{"compound": "copper(II) chromate", "space_group": "P-1", "method": "r²SCAN+U+rVV10", "energy of the lowest non-ferromagnetic order relative to the ferromagnetic state [meV per magnetic atom]": -18}
{"compound": "Au2Ba2Ge(001) surface", "space_group": "Immm", "method": "r²SCAN", "surface energy per unit area [J m⁻²]": 0.59}
{"compound": "AsB5BeLi", "space_group": "P21/c", "method": "HSE06", "computed Eg [eV]": 2.52}
{"compound": "Na2MgPt3", "space_group": "P63/mmc", "method": "r²SCAN", "V/N [Å³/atom]": 18.0}
{"compound": "double perovskite La2MgO6Sn", "method": "DD-RSH-CAM with spin-orbit coupling", "computed Eg [eV]": 6.97}
{"compound": "AlBLi2S4", "space_group": "I-4", "method": "r²SCAN", "conduction-band effective mass [mₑ]": 0.45}
{"compound": "lanthanum disilicide", "space_group": "P6/mmm", "method": "r²SCAN", "bulk modulus [GPa]": 82}
{"compound": "As2Br9Rb3", "space_group": "P-3m1", "method": "r²SCAN+rVV10", "computed Eg [eV]": 2.00}
{"compound": "ilmenite-type MgMnO3", "measured": "ordered moment = 2.527 μB (for Mn, 3 K, powder neutron diffraction)", "method": "HSE06", "highest magnetic moment on any atom [μ_B]": 2.60, "μ_0M_s [T]": 0.00, "energy of the lowest non-ferromagnetic order relative to the ferromagnetic state [meV per magnetic atom]": -2}
{"compound": "Mg3S2Se", "space_group": "Immm", "method": "r²SCAN+rVV10", "V/N [Å³/atom]": 18.3}
{"compound": "AgCuPd2", "space_group": "P4/mmm", "method": "r²SCAN+rVV10", "enthalpy of formation [eV atom⁻¹]": -0.08}
{"compound": "tin dioxide(110) surface", "space_group": "Pbcn", "measured": "SnO2 (P42/mnm): ionisation energy = 8.6 eV", "method": "r²SCAN", "ionization potential [eV]": 7.30}